DFT results

crystal & space group & system & method & remark & result & experiment \\
\hline
Ca2LaBiO6 & R-3 & - & HSE & - & theoretical E$_{g}$ 4.06 eV & - \\
Ga4PAsSb2 & Pmm2 & - & HSE & - & theoretical E$_{g}$ 1.01 eV & - \\
CuAg$_{3}$In & Cm & - & PET-OMAD-S (machine-learned potential) & - & transverse acoustic velocity v$_{T}$ in polycrystalline form 1.539 km s⁻¹; θ$_{D}$ from elastic constants 203.8 K & - \\
MgY$_{3}$C & Pm$\bar{3}$m & [110] axis strained uniaxially by +1% & r2SCAN-L & - & DOS near E$_{F}$ (about ±0.2 eV) 1.277 states/eV per atom; strain-induced change in total energy 0.561 meV atom⁻¹; axial stress under uniaxial loading (tensile positive) 1.003 GPa & - \\
IrGe2 & Pnnm & - & LDA & - & DOS near E$_{F}$ (about ±0.2 eV) 0.419 states/eV per atom & - \\
In5GaAsPSb4 & Cm & +1% uniaxial strain along [100], other dimensions held & GGA-PBEsol & without LO-TO splitting & ω$_{max}$(Γ) 288 cm-1 & - \\
orthorhombic PdSi & - & (001)-plane biaxial strain: -3% & optB88-vdW & - & volume 15.0 Å^3/atom & unstrained PdSi (Pnma): volume = 14.65 Å³/atom (diffraction) \\
CaSnCl4 & C2/m & - & r2SCAN+rVV10 & - & volume 28.6 Å^3/atom & - \\
CsKBr2 & R-3m & - & DD-RSH-CAM+SOC & - & theoretical E$_{g}$ 7.40 eV & - \\
WZrTa2Ge2 & I4mm & - & r2SCAN+SOC & - & DOS near E$_{F}$ (about ±0.2 eV) 0.503 states/eV per atom & - \\
Nb$_{2}$V$_{4}$N$_{3}$ & C2 & - & HSE & - & volume 11.2 Å^3/atom & - \\
ordered In$_{0.5}$Al$_{0.5}$P & I$\bar{4}$2d & (001)-plane biaxial strain: +1.5% & LAK & - & volume 23.8 Å^3/atom & - \\